Calculated properties

OFR2 run on As1 Cu3 S4 in P-43m, cubic, +2% uniaxial strain along [110], other dimensions held finished: electronic density of states near the Fermi level (within about 0.2 eV) = 0.349 states/eV per atom, strain energy = 2.512 meV atom⁻¹, longitudinal stress in uniaxial tension (+) or compression (−) = 2.317 GPa
DFT (r2SCAN) run on B19 nitinol finished: electronic density of states near the Fermi level (within about 0.2 eV) = 0.815 states/eV per atom, mean Fermi velocity ⟨v_F⟩ = 3.037 10⁵ m/s
DFT (LDA) run on Pb2 Si3 in R-3m, rhombohedral finished: formation energy per atom = 0.32 eV per atom
DFT (r2SCAN) run on barium aluminum niobate in Fm-3m, cubic, -1.2% uniaxial strain along [111] finished: static dielectric constant ε_0 = 26.5
DFT (PBEsol) run on Ag1 Ca2 I6 Li1 in R3, rhombohedral finished: static dielectric constant ε_0 = 9.9
LAK run on Ni1 Si2 Y1 Zn1 in I-4m2, tetragonal finished: average volume per atom = 16.1 Å^3/atom
DFT (LDA) run on ZrSiC2 in P3m1, at 2.5 GPa finished: average volume per atom = 12.7 Å^3/atom
DFT (r2SCAN) run on Au1 Cu2 S4 Sb1 in I-42m, tetragonal, -2% uniaxial strain along [001] finished: average volume per atom = 20.6 Å^3/atom
DFT (r2SCAN) run on IrZnIn2 in P63/mmc finished: average volume per atom = 18.4 Å^3/atom
PBEsol+DMFT run on In1 Nb6 Sn1 in Pm-3, cubic, +1% uniaxial strain along [001] finished: computed bandgap energy = 0.00 eV
hybrid DFT (HSE06) run on CdHe2SnF6 in Fm-3m finished: computed smallest direct gap = 6.189 eV, G_VRH = 23.73 GPa, E_Hill = 63.94 GPa, C11 = 153.0 GPa, C12 = 28.01 GPa, C44 = 10.72 GPa
DFT (r2SCAN) run on fluorite-type nickel disilicide, +2% biaxial strain in the (001) plane finished: average volume per atom = 13.2 Å^3/atom; vs experiment: unstrained NiSi2 (Fm-3m): volume 13.17 Å³/atom (diffraction)